Compound & Space group & System & Method & Result & lab value \\
\hline
NaMnAlAs2 & P-4m2, No. 115 & - & r2SCAN linear response & Curie-Weiss temperature from linear response -547 K & - \\
rutile CrO2 & P4_2/mnm, No. 136 & transition: Curie & r2SCAN linear response & Curie-Weiss temperature from linear response 1053 K; energy width of the spin-wave dispersion from a linear-response (LR) calculation 426 meV; spin-wave stiffness D from linear response 409 meV Å² & spin stiffness 112.3 meV Å² (assuming an isotropic stiffness, from the magnetisation by Bloch's law) \\